First-principles data

GGA-PBE run on Ga2NP (R3m) finished: heat of formation = -0.18 eV per atom
LDA run on LaRu3Si2 (P6/mmm) finished: V/N = 16.0 A^3/atom; vs expt.: LaRu3Si2 (P63/m): volume = 16.55 Å³/atom (diffraction)
GGA-PBE run on PtCoNiSi6 (I4mm) finished: electronic density of states near the Fermi level (within about 0.2 eV) = 0.164 states/eV per atom
GGA-PBEsol run on ordered In0.75Ga0.25P (P-43m), biaxial ε∥ = -1%, (001) plane finished: hole eff. mass (directional harmonic avg.) = 0.149 m_0, strain energy = 1.540 meV/atom, average in-plane stress (σxx + σyy)/2 (tensile > 0) = -1.017 GPa
GGA-PBEsol run on Cs3BiSbI9 (P3m1) finished: hole eff. mass (directional harmonic avg.) = 1.112 m_0
LDA run on NaAgCl2 (P-3m1) finished: hole eff. mass (directional harmonic avg.) = 1.206 m_0
LAK run on Ni2Cu3Al3 (P-6m2) finished: electronic density of states near the Fermi level (within about 0.2 eV) = 0.483 states/eV per atom
MACE-MPA-0 (machine-learned potential) run on ordered Zr0.25Ti0.75N (Pm-3m), +2% uniaxial deformation along [001], cell otherwise fixed finished: strain energy = 5.844 meV/atom, uniaxial tensile stress (negative in compression) = 8.602 GPa
GGA-PBEsol run on PtNi5Si3 (Amm2), biaxial ε∥ = +2.4%, (001) plane (remark: doubtful) finished: a-axis lattice constant = 3.140 Å, b lattice parameter = 11.00 Å, cell length c = 6.157 Å, shortest center-to-vertex distance in the Pt coordination polyhedron = 2.369 Å, longest Pt bond length in the first coordination shell = 2.371 Å
PET-OMat-S (machine-learned potential) run on Ga2AlAs3 (Imm2), ε_[010] = -0.8%, uniaxial (remark: without LO-TO splitting) finished: highest-frequency Γ mode without LO–TO splitting = 348 1/cm
PET-OMAD-S (machine-learned potential) run on HfSi7C8 (Pm) (remark: without LO-TO splitting) finished: highest-frequency Γ mode without LO–TO splitting = 885 1/cm
LDA run on SiO2 (silicon dioxide) (C222_1) finished: heat of formation = -3.14 eV per atom; vs expt.: SiO2 (phase not stated): formation enthalpy = -911 kJ/mol (298 K, crystalline)
EAM (force field) run on CoNi7Al8 (Pmmm), biaxial ε∥ = -1%, (001) plane finished: strain energy = 1.106 meV/atom, average in-plane stress (σxx + σyy)/2 (tensile > 0) = -1.568 GPa
GGA-PBE run on cubic AgIn5S8 (remark: doubtful) finished: electronic density of states near the Fermi level (within about 0.4 eV) = 0.049 states/eV per atom
rSCAN run on yuanjiangite (AuSn) finished: electronic density of states near the Fermi level (within about 0.2 eV) = 0.299 states/eV per atom, mean magnitude of the group velocity on the Fermi surface = 12.03 10⁵ m/s
GFN1-xTB (tight binding) run on GeSi5N8 (Pm), +3% uniaxial strain along [010] finished: strain energy = 9.637 meV/atom, uniaxial tensile stress (negative in compression) = 8.843 GPa
GFN1-xTB (tight binding) run on zinc-blende InP (F-43m), +2% biaxial strain in the (001) plane (remark: without LO-TO splitting) finished: highest-frequency Γ mode without LO–TO splitting = 325 1/cm; vs expt.: InP (F-43m): highest zone-centre phonon = 304 cm⁻¹ (at room temperature, by Raman scattering, on a single crystal)
GGA-PBE run on Ti2NbCN2 (Amm2) (remark: doubtful: it includes the strain energy of another functional's geometry) finished: heat of formation = -1.31 eV per atom
GGA-PBEsol run on B2 NiMn, lattice fixed to that of NiAl finished: mean distance to the closest neighbouring atom = 2.479 Å, ⟨d⟩ from the Mn site to its 8 NNs = 2.479 Å
r²SCAN run on ordered Ta0.5Nb0.5Co3 (P-6m2), ε_[0001] = +2.4%, uniaxial finished: calculated Eg = 0.00 eV
WC run on MnAu2 (I4/mmm) finished: net spin moment = 1.32 μB/atom; vs expt.: saturation moment per atom = 1.16 μB (tetragonal, in a saturating field, field-induced ferromagnetic state, extrapolated to infinite field and 0 K, magnetization)
Stillinger-Weber (force field) run on HgZnS2 (R3m), at 6 GPa finished: minimum optical phonon frequency ω_min at the Γ point (imaginary modes negative) = 88.88 1/cm
GGA-PBEsol run on tetragonal tungsten disilicide finished: shear sound speed (polycrystalline) = 4.482 km s⁻¹, Debye temperature ΘD from the average sound velocity = 618.0 K; vs expt.: Debye temperature = 625 K (single crystal, from elastic constants, from pulse-echo elastic constants at room temperature)
r²SCAN run on Mg4GeSiO8 (P3m1) finished: density = 3.630 g/cm³, mean distance to the closest neighbouring atom = 1.802 Å, a-axis lattice constant = 5.955 Å, cell length c = 4.856 Å, ⟨d⟩ from the Ge site to its 4 NNs = 1.769 Å
MS2 run on CeMg (Pm-3m) (remark: without LO-TO splitting) finished: highest-frequency Γ mode without LO–TO splitting = 229 1/cm
GGA-PBEsol run on BaSrZr2O6 (Amm2), +1.5% uniaxial strain along [010] finished: longest Sr bond length in the first coordination shell = 3.162 Å, ⟨ε⊥⟩ = -0.404 %
GGA-PBE run on 2H-SiC (P63mc) finished: hole eff. mass (directional harmonic avg.) = 0.726 m_0; vs expt.: SiC (4H, P63mc): hole mass = 1 m_e (density-of-states)
r²SCAN run on Cu6MnO8 (Fm-3m) finished: maximum spin magnetic moment on a single atom = 4.160 Bohr magnetons
vdW-DF2 run on Zr2NbN3 (I4/mmm) finished: electronic density of states near the Fermi level (within about 0.2 eV) = 0.412 states/eV per atom
rev-vdW-DF2+U run on MnZnTe2 (Cm), biaxial ε∥ = +1.5%, (010) plane finished: net spin moment = 0.00 μB/atom
GGA-PBEsol run on MgC2 (magnesium acetylide) (I4/mmm) finished: total (electronic + ionic) dielectric constant = 18.9
MACE-MPA-0 (machine-learned potential) run on ordered In0.75Ga0.25As (Cm) finished: V/N = 28.3 A^3/atom